DFT results

- HfRuCoAl in F-43m, no. 216: HSEsol volume 13.9 Å³ per atom
- Pb2CdS3 in Cmcm: HSE06 hybrid DFT volume 24.7 Å³ per atom
- Pt2AsTe in P-6m2: mBEEF volume 19.1 Å³ per atom
- Na2SrBiF in P4/mmm, no. 123: DFT-LDA volume 22.5 Å³ per atom
- CsRbHCl in R3m, -0.8% biaxial strain in the (0001) plane: MS-PBEl volume 37.7 Å³ per atom
- Mg2Zn3S3Te2 in R3m, no. 160, +2% [1-100] uniaxial strain: PET-OMat-S (machine-learned potential) volume 25.3 Å³ per atom
- BaAgGa3 in I-4m2: PET-MAD-S 1.6 (machine-learned potential) volume 22.7 Å³ per atom
- SrAg3Al2 in P6/mmm, no. 191: r2SCAN meta-GGA volume 20.7 Å³ per atom
- Ra2ZrTiO6 in Fm-3m, no. 225: DFT (PBEsol) volume 14.0 Å³ per atom
- ScGe in P21/m, no. 11: BEEF-vdW volume 19.3 Å³ per atom
- MgYAu2Cd2 in P-3m1, no. 164: AM05 volume 20.6 Å³ per atom
- NbS in Pm-3m, no. 221: r2SCAN meta-GGA volume 18.7 Å³ per atom; vs experiment: NbS (P-6m2): volume = 15.55 Å³/atom (diffraction)
- MnSiO3 in Pmma, no. 51: r2SCAN+rVV10 (remark: not the ground state) volume 11.7 Å³ per atom; vs experiment: MnSiO3 (P-1): volume = 11.50 Å³/atom (diffraction)
- Cu2GeSe2Te in Imm2, no. 44: GAM volume 25.7 Å³ per atom
- Mg2NH in R-3m, no. 166: SCAN volume 12.8 Å³ per atom
- HfZr3C in Pm-3m: DFT-LDA volume 18.5 Å³ per atom